Benchmark for C3H8NO5P (P21/c)

### Volume
| source | value | notes |
|---|---|---|
| r²SCAN+rVV10 | 8.72 Å³/atom | calculated |
| lab | 9.14 Å³/atom | 293 K, diffraction |